Ru (ruthenium), neutral Ru vacancy, 36-site supercell, all Δμ = 0 relative to the elemental phases; GFN1-xTB (tight binding); formation energy 0.79 eV
CaF2 (calcium fluoride) in Pnma, (010) face, 7.1 Å slab; HSEsol; ionization energy 9.53 eV [measured: CaF2 (Fm-3m): ionisation energy = 11.96 eV (printed as work function, counted from valence band top)]
β-MoB2 in R-3m, (11-20) surface, 6.0 Å film; r²SCAN (remark: doubtful: it includes the strain energy of another functional's geometry); surface formation energy 3.06 J m-2
Ta2NbP3(010) in Amm2, 8.2 Å slab; PBEsol (remark: doubtful: the cell's symmetry or starting geometry may have kept it from a lower structure); surface formation energy 2.77 J m-2
alpha-nickel(II) sulfide(11-20) in P63/mmc, 8.5 Å slab; PBEsol; surface formation energy 0.66 J m-2
Au4Ag in Immm; PBE+D3(BJ); calculated band gap 0.00 eV
Si2GeSn in P3m1, substitutional Bi impurity at the Sn site, sublattice concentration 1/9; PBEsol; lattice parameter a 4.078 angstrom; lattice parameter c 6.740 angstrom; avg. dopant–NN distance (4 neighbors) 2.677 angstrom; lattice volume change on a per-atom basis 0.850 %
TaV(100) in Cmmm, 6.4 Å slab; PBE; electronic density of states near the Fermi level (within about 0.2 eV) 1.631 states/eV per atom
Na3Ba3Bi2P in P-6; SevenNet-l3i5 (machine-learned potential); G_VRH 14.12 GPa; Hill Young's modulus EH 36.40 GPa; highest zone-center phonon frequency of the computed cell 153.3 cm⁻¹; excess enthalpy over a mechanical mixture of P-62m NaBaP and P-62m NaBaBi 16.81 meV/atom; Poisson's ratio (Hill) 0.289; longitudinal wave velocity of the polycrystalline aggregate 3.100 km/s
Bi2Te3-type indium(III) telluride, substitutional Bi impurity at the Te site (6-fold site), dopant: Bi, 4.76%; PBE+D3; electronic density of states near the Fermi level (within about 0.4 eV) 0.367 states/eV per atom
gamma-indium monoselenide in R3m, free-standing 2D crystal, thickness of 2 layers; PBE+D3(BJ); CBM depth below vacuum 4.59 eV [measured: InSe (layered, R3m): electron affinity = 4.45 eV (few layers)]
MgZn4S5 in R3m; PET-OMat-S (machine-learned potential); lowest optical phonon frequency at Γ (imaginary shown as negative) 45.37 cm⁻¹